{"formula": "CdSb2", "sg": "I4122", "case": "temperature: 300, bands: hse06, carriers: holes, doping: 19", "xc": "phonons at Γ and the response to a field (r²SCAN+rVV10)", "static permittivity, as AMSET was given it": 26.5, "polar phonon's effective energy [meV]": 9}
{"formula": "SnCs2Br2F2", "sg": "Pnma", "xc": "r2SCAN", "change of the mean refractive index with pressure [10⁻³ per GPa]": 59.41, "largest stress-optic coefficient [per TPa]": 19.71, "largest acousto-optic figure of merit for longitudinal sound [10⁻¹⁵ s³/kg]": 90.30, "largest Brillouin figure n⁷p²/ρv [10⁻⁹ m² s/kg]": 532.2}
{"formula": "AlY3B", "sg": "Pm-3m", "xc": "PBEsol", "bulk modulus [GPa]": 64}
{"formula": "TlCuO", "sg": "I-4m2", "case": "(103) surface", "xc": "r²SCAN+U", "remark": "may be polar", "surface energy [J/m²]": 0.33}
{"formula": "ZnCo2Se4", "sg": "Fd-3m", "xc": "r²SCAN+rVV10", "volume [Å³ per atom]": 18.3}
{"formula": "In5Al4P9", "sg": "I-4m2", "xc": "r²SCAN+rVV10", "volume [Å³ per atom]": 23.1}
{"formula": "CrPdLiO4", "sg": "P4122", "xc": "r²SCAN+U", "bulk modulus [GPa]": 130}
{"formula": "SnPt6Ti", "sg": "P4/mmm", "xc": "anisotropic Eliashberg theory in r²SCAN", "superconducting temperature by anisotropic Eliashberg theory in r2SCAN [K]": 0.0}
{"formula": "tin niobate", "sg": "C2/c", "xc": "HSE06", "computed least direct gap [eV]": 2.61}
{"formula": "Zr3Sn5O16", "sg": "Cmmm", "case": "temperature: 300", "xc": "r2SCAN", "lattice thermal conductivity along c at 300 K by the Boltzmann equation in r2SCAN [W/(m K)]": 36.47}
{"formula": "(0001) Al7Au2N7 surface", "sg": "P3m1", "xc": "r2SCAN", "surface energy [J/m²]": 1.16}
{"formula": "TiScO3", "sg": "Cc", "xc": "HSE06", "largest atomic moment [μB]": 0.66, "magnetisation [T]": 0.00, "lead of parallel spins over the best other order [meV per magnetic atom]": -6}
{"formula": "altaite (lead monotelluride)", "xc": "r²SCAN+rVV10", "lattice thermal conductivity along a at 300 K by the Boltzmann equation in r2SCAN [W/(m K)]": 1.77, "lattice thermal conductivity along b at 300 K by the Boltzmann equation in r2SCAN [W/(m K)]": 1.77, "lattice thermal conductivity along c at 300 K by the Boltzmann equation in r2SCAN [W/(m K)]": 1.77, "free path beyond which half of the heat is carried at 300 K by the Boltzmann equation in r2SCAN [nm]": 4.8, "mean lattice thermal conductivity with one isotope of each element at 300 K by the Boltzmann equation in r2SCAN [W/(m K)]": 1.78, "share of the heat-carrying phonons' scattering that is by four-phonon collisions at 300 K by the Boltzmann equation in r2SCAN [%]": 19.8, "experimental value": "thermal conductivity = 0.022 W/(cm K) (300 K, lattice part), thermal conductivity = 2 W/(m K) (300 K)"}
{"formula": "Rh4Ga2O9", "sg": "P-3c1", "xc": "HSE06", "volume [Å³ per atom]": 10.2}
{"formula": "eta-Ta2N3", "sg": "Pnma", "xc": "r2SCAN", "root-mean-square Fermi velocity [10⁵ m/s]": 3.18, "plasma frequency along a [eV]": 2.51, "plasma frequency along b [eV]": 3.37, "plasma frequency along c [eV]": 1.78}
{"formula": "Ga2CaN2", "sg": "Pnnm", "xc": "HSE06", "complexity factor of the holes in HSE06": 2.3, "hole mass in HSE06, in the lightest direction [mₑ]": 0.28, "hole mass in HSE06, in the heaviest direction [mₑ]": 0.96, "least vertical distance from the holes' band to the next, near its edge, in HSE06 [eV]": 1.39, "assured complexity factor of the holes in HSE06": 2.3, "assured density-of-states mass of the holes in HSE06 [mₑ]": 0.80}